First-principles data

Q: What does HSE06@PBE give for In₂Ge₂O₇ (Fd3̄m)?
A: The calculated smallest direct gap is 3.042 eV.
Experiment gives In2Ge2O7 (C2/m) a band gap of 4.43 eV.

Task: estimate the PBE0@PBE result for zinc-blende ZnS (F4̄3m).
Answer: calculated smallest direct gap 3.900 eV
Experimentally, it has a band gap of 3.67 eV (zinc-blende, 298 K, direct, optical absorption).

Task: estimate the PBEsol result for ZnCdCo₄O₈ (F4̄3m).
Answer: calculated smallest direct gap 0.538 eV

Task: estimate the PBEsol result for Sr2HfSnO6 (I4/m) (on the lattice of Sr2RuSnO6).
Answer: calculated smallest direct gap 4.796 eV

Task: estimate the HSE06@PBE result for AlAs (under uniaxial strain of -1.5% in the [111] direction).
Answer: calculated smallest direct gap 2.725 eV
Measurements on unstrained AlAs (F-43m) find a smallest direct gap of 3.0 eV (298 K).

Task: estimate the HSE06@PBE result for an atomically thin sheet of GaTe (in the unit cell of GaSe).
Answer: calculated smallest direct gap 2.957 eV

Q: What does LDA give for In₅GaTe₂Se₄ (P3m1) (ε_biax = +3.6% in the (0001) plane)?
A: The calculated smallest direct gap is 0.191 eV.

Task: estimate the HSE06@PBE result for W₂SeTe₃ (P3m1) (ε_biax = -0.8% in the (0001) plane).
Answer: calculated smallest direct gap 1.497 eV

Q: What does PBE give for AlIn₃O₆ (R3) (ε_biax = -0.8% in the (0001) plane)?
A: The calculated smallest direct gap is 1.790 eV.

Q: What does r²SCAN+rVV10 give for wurtzite InP (P63mc)?
A: The calculated smallest direct gap is 1.129 eV.
In experiments on InP (P63mc), the band gap is 1.42 eV (nanostructure, 300 K, photoluminescence).

Task: estimate the PBE0@PBE result for B₃PAsSb (P3m1).
Answer: calculated smallest direct gap 2.895 eV

Task: estimate the LDA result for ScYO3 (R-3c) (on the lattice of ScLuO3).
Answer: calculated smallest direct gap 3.577 eV

Task: estimate the r2SCAN result for Al₄Cl₇ (R3̄m) (at 4 GPa).
Answer: calculated smallest direct gap 2.805 eV

Task: estimate the HSE06 result for an atomically thin sheet of ZnWO₄ (+2% equibiaxial in-plane strain).
Answer: calculated smallest direct gap 5.104 eV

Q: What does PBE give for an atomically thin sheet of Zr₂Se₃S?
A: The calculated smallest direct gap is 0.509 eV.

Task: estimate the GW (G₀W₀@PBE) result for AlH3 (R-3c) (-0.8% biaxial strain in the (0001) plane).
Answer: calculated smallest direct gap 4.394 eV
Measurements on unstrained AlH3 (R-3c) find an optical gap of 3.72 eV (powder, UV-vis diffuse reflectance absorption edge).